Simulation summary

Formula, Symmetry, Case, Functional, Remark, Result, experiment
Cu3Si2, R-3m, -, AM05, -, ΔEf -0.01 eV per atom, -
WAlO₄, Cmmm, +3.6% equibiaxial strain in (010), MACE-MPA-0 (machine-learned potential), doubtful: it relaxed to a cell whose proportions differ from the given one's by over 8%, cell volume per atom 11.1 Å3/atom, unstrained WAlO4 (C2/m): volume = 9.78 Å³/atom (diffraction)
MgHg₄STe₄, I4̄m2, -, N12, -, elastic constant C44 17.78 GPa; VRH Poisson's ratio 0.346; longitudinal wave velocity of the polycrystalline aggregate 2.877 km/s; transverse sound velocity vt of the polycrystalline aggregate 1.397 km/s; elastic Debye temperature θD 145.9 K, -
NiAgIn₄, P4/mmm, external pressure of 1.5 GPa, BLYP, -, density of electronic states g(E) within roughly 0.2 eV on either side of the Fermi level 0.431 states/eV per atom, -